How well do first-principles methods describe Ce2Ni7 (P63/mmc)?

Net moment. Calculations give 0.046 μB/atom with r²SCAN. Experiment gives 0.0289 μB (saturation moment per atom).

Volume. Calculations give 13.92 Å³/atom with r²SCAN. Experiment gives 14.37 Å³/atom (diffraction).